Simulation summary

GLLB-SC predicts that BSi2P (I-42d) (+1.2% uniaxial strain parallel to [100]) has a calculated direct gap Eg,dir of 0.740 eV.

HSE12s predicts that Li6AsBi (P-6m2) has a calculated direct gap Eg,dir of 1.618 eV and an orientationally averaged effective hole mass (harmonic average) of 0.317 m_e.

In the lab, CdTe (sphalerite, F-43m) shows a band gap of 1.5 eV (at Γ). HSE predicts that CdTe (Pmmn) has a calculated direct gap Eg,dir of 1.560 eV.

HSE predicts that Li2CdGeS3Se (Cm) has a calculated direct gap Eg,dir of 3.011 eV.

HSE gives Ba2ScNbO6 (C2/m) (constrained to the Sr2ScNbO6 lattice) a calculated direct gap Eg,dir of 4.356 eV.

Measurements on Ta2O5 (Amm2) find a band gap of 4.0 eV (powder, diffuse reflectance). HSE gives Ta2O5 (Cmmm) a calculated direct gap Eg,dir of 4.145 eV.

PBE0-1/3 predicts that Ge5SnS5Te (P3m1) has a calculated direct gap Eg,dir of 2.067 eV.

TPSS predicts that AlBAs2 (R3m) (biaxial ε∥ = +1%, (0001) plane) has a calculated direct gap Eg,dir of 0.514 eV.

SOGGA11-X gives GeSi5 (Imm2) (-2.25% uniaxial strain parallel to [010]) a calculated direct gap Eg,dir of 3.376 eV.

In the lab, unstrained CuGaS2 (chalcopyrite, I-42d) shows a band gap of 2.4 eV (direct). MGGAC gives chalcopyrite CuGaS2 (-2% uniaxial strain parallel to [110]) a calculated direct gap Eg,dir of 1.685 eV.

In experiments on ZnTe (P63mc), the band gap is 2.3 eV (nanostructure, micro-photoluminescence of single nanowires at room temperature). LDA predicts that wurtzite ZnTe (P63mc) (+2% biaxial strain in the (11-20) plane) has a calculated direct gap Eg,dir of 0.694 eV.

Experimentally, Hg3Te2Cl2 (I213) has a smallest direct gap of 2.82 eV (295 K, absorption edge). HSE predicts that Hg3Te2Cl2 (I213) has a calculated direct gap Eg,dir of 3.010 eV.